GFN1-xTB (tight binding) gives Ga3As2P (space group P3m1) a bulk elastic modulus of 61 GPa. GGA-PBE gives Li2TaAsO6 (space group R-3) a D_calc of 6.157 g/cm^3, a ⟨dNN⟩ of 1.894 Å, a lattice constant a of 5.055 Å, a lattice parameter c of 13.37 Å and an average nearest-neighbor distance at the 6-coordinate As site of 1.854 Å. PET-OMat-S (machine-learned potential) gives HgBeS2 (space group P3m1) a volume of 20.0 Å^3/atom. r²SCAN predicts that Hf3WGe3Si5 (space group P2) (fixed Ti3WGe3Si5 cell) has a ⟨dNN⟩ of 2.542 Å and an average first-shell bond length around the Hf site of 2.818 Å. GGA-PBEsol gives GeC5 (space group P3m1) (on the lattice of SiC5) a theoretical Eg of 0.72 eV. bond-order (force field) predicts that ZnCdTe2 (space group P-4m2) (+1.2% biaxial strain in the (001) plane) has a volume of 30.9 Å^3/atom. TPSS gives ZrSSe (space group P3m1) (remark: doubtful: it includes the strain energy of another functional's geometry) an enthalpy of formation of -1.49 eV atom⁻¹. LDA predicts that LaCaAlTiO6 (space group F-43m) has an enthalpy of formation of -3.58 eV atom⁻¹. PW91 predicts that Ti (space group Fm-3m) has a volume of 17.4 Å^3/atom. In the lab, Ti (P63/mmc) shows a volume of 17.64 Å³/atom (diffraction). r2SCAN+D3(BJ) gives Na2CuF4 (space group P2_1/c) (remark: doubtful) an electron band mass of 5.87 m0. GFN1-xTB (tight binding) gives AgPt7 (space group Fm-3m) a lowest zone-centre optic mode frequency (negative when imaginary) of 80.77 1/cm. GGA-PBEsol gives ordered Mg0.25Zn0.75O (space group P3m1) a hole eff. mass (directional harmonic avg.) of 0.615 m0. Stillinger-Weber (force field) predicts that HgZn5S4Se2 (space group Cm) (+1.5% biaxial strain in the (001) plane, other dimensions held) has an E_strained − E_unstrained of 5.313 meV atom⁻¹ and a half-trace of the in-plane stress tensor (compression negative) of 2.552 GPa. GGA-PBEsol gives GeSnO3 (space group Amm2) a D_calc of 6.002 g/cm^3, a ⟨dNN⟩ of 1.968 Å, a lattice constant a of 3.951 Å, a b lattice parameter of 5.753 Å, a lattice parameter c of 5.826 Å and an average nearest-neighbor distance at the 5-coordinate Ge site of 2.316 Å. PET-OMat-S (machine-learned potential) predicts that Ni2SeO (space group P4/mmm) (at 5 gigapascals) has a volume of 13.2 Å^3/atom. GGA-PBEsol predicts that LaNiO3 (space group R-3c) has a volume of 10.9 Å^3/atom. In experiments on it, the volume is 11.25 Å³/atom (diffraction). rVV10 gives PbZnSe2 (space group P3m1) a theoretical smallest valence-to-conduction band gap at the same k-point of 1.164 eV. HSE predicts that Sr2ZrTiO6 (space group P4mm) (on the lattice of Ba2ZrTiO6) has a theoretical Eg of 4.06 eV. AM05 predicts that 1T-lithium vanadium disulfide (remark: not the ground state; doubtful: it relaxed to a cell whose proportions differ from the given one's by over 8%) has a volume of 14.2 Å^3/atom. Experimentally, LiVS2 (P-3m1) has a volume of 15.19 Å³/atom (diffraction). GGA-PBE predicts that Co2Ni2GeSi3 (space group Pm) (remark: doubtful: it includes the strain energy of another functional's geometry) has an enthalpy of formation of -0.42 eV atom⁻¹. GGA-PBE predicts that a two-dimensional structure of BiSbS3 (in-plane uniaxial ε = +1.5%, ⊥ shortest lattice translation) has an E_strained − E_unstrained of 1.311 meV atom⁻¹ and a 2D uniaxial stress σ (positive in tension) of 1.028 N/m. GGA-PBEsol gives C14 TaCr2 (at 20 gigapascals) a lattice constant a of 4.731 Å, a lattice parameter c of 7.793 Å, a D_calc of 12.53 g/cm^3, a ⟨dNN⟩ of 2.479 Å, a shortest Cr–X distance (X in the first shell) of 2.319 Å and a distance from chromium to the furthest atom in its first coordination sphere of 2.412 Å. Experimentally, TaCr2 (C14, P63/mmc) at ambient pressure has a density of 11.2 g/cm³. Experimentally, TaCr2 (C14, P63/mmc) at ambient pressure has a = 4.92, c = 8.05 Å. LDA predicts that Ni3Sb (space group P6_3/mmc) has a volume of 12.2 Å^3/atom. As measured, Ni3Sb (Pmmn) has a volume of 13.02 Å³/atom (diffraction). r²SCAN gives AgCu2Ge (space group Pm) an electronic density of states near the Fermi level (within about 0.2 eV) of 0.255 states/eV per atom. GGA-PBEsol gives Zn3SeTe2 (space group Imm2) a volume of 26.0 Å^3/atom. GLLB-SC gives K2PtC2 (space group P-3m1) (uniaxial strain ∥ [11-20]: +2%) (remark: doubtful) a hole eff. mass (directional harmonic avg.) of 0.579 m0. PET-OMat-S (machine-learned potential) predicts that β′-AgZn (space group Pm-3m) (uniaxial strain ∥ [111]: -1%) has an E_strained − E_unstrained of 0.697 meV atom⁻¹ and an axial stress under uniaxial loading (tensile positive) of -1.411 GPa. rev-vdW-DF2 gives Mo4SSe7 (space group P3m1) a hole eff. mass (directional harmonic avg.) of 1.207 m0. rev-vdW-DF2 gives SnCdSTe (space group Pmn2_1) an enthalpy of formation of -0.32 eV atom⁻¹. HSE06@PBE predicts that NaCl-type strontium oxide has a theoretical smallest valence-to-conduction band gap at the same k-point of 5.092 eV. In experiments on it, the smallest direct gap is 5.79 eV (NaCl structure, 2 K, at X). GGA-PBE predicts that HfMo2N3 (space group P63/mmc) has a volume of 10.7 Å^3/atom. SevenNet-l3i5 (machine-learned potential) predicts that RuMnO4 (space group Pmmm) (biaxially strained by -3% in the (001) plane) has a volume of 9.9 Å^3/atom.